PET-OMAD-S (machine-learned potential) run on phenacite-type germanium nitride, (0001) in-plane biaxial strain of +1.5% finished: elastic strain energy = 6.830 meV atom⁻¹, mean biaxial stress (tension positive) = 5.777 GPa
r2SCAN+rVV10 run on BrCl4Li5 [I4/mmm, No. 139] finished: softest optical mode frequency at q = 0 (negative if unstable) = 67.07 1/cm
SevenNet-0+D3(BJ) (machine-learned potential) run on ε-gallium selenide finished: cell volume per atom = 24.8 Å³ per atom [expt.: volume 24.14 Å³/atom (diffraction)]
PBE run on α-bismuth triborate, (100) in-plane biaxial strain of +0.75% (remark: doubtful) finished: b-axis lattice constant = 5.618 Å [expt.: BiB3O6 (monoclinic, C2): a = 7.116, b = 4.993, c = 6.508 Å (crystal structure from earlier work, on the paper's own axes)]
r2SCANh run on vacancy-ordered double perovskite Cs2SnCl6 [Fm-3m], +1.2% biaxial strain in the (001) plane finished: calculated bandgap = 3.96 eV [expt.: unstrained Cs2SnCl6 (vacancy-ordered double perovskite, Fm-3m): band gap 3.9 eV]
MS2 run on body-centered cubic platinum (remark: doubtful) finished: total energy with respect to the face-centered cubic phase = 100.6 meV atom⁻¹
PBEsol run on CoSiV [F-43m, No. 216], biaxially strained by -3% in the (001) plane, cell otherwise fixed finished: calculated bandgap = 0.43 eV
LDA run on BC8 silicon finished: cell volume per atom = 17.8 Å³ per atom [expt.: volume 18.26 Å³/atom (diffraction)]
LDA run on PdCo11 [Pmm2], at 10 GPa finished: total magnetic moment per atom = 1.42 μ_B/atom
PBE run on BaO6PbZr2 [P4/mmm, No. 123], (001) in-plane biaxial strain of +1% finished: strain perpendicular to the (001) plane = -0.553 %
LDA run on N2NbTi [P4/mmm, No. 123] finished: DOS within ~0.2 eV of E_F = 0.455 states/eV per atom, average v_F = 7.820 10⁵ m/s
LDA run on Pb3Zn3S5Te [P3m1], on the lattice of Cd3Zn3S5Te finished: calculated bandgap = 0.48 eV
r2SCAN run on BAl2Sb3 [I-4m2] finished: cell volume per atom = 25.6 Å³ per atom
GW (G₀W₀@LDA) run on Cu2O [Pn-3m] finished: calculated bandgap = 1.37 eV [expt.: band gap 2.0 eV (0 K)]
GFN1-xTB (tight binding) run on AgCuCl2 [P3m1], at 6 GPa finished: cell volume per atom = 20.5 Å³ per atom
RPBE run on LiSrTiH6 [F-43m], -3% uniaxial strain along [111] finished: total magnetic moment per atom = 0.11 μ_B/atom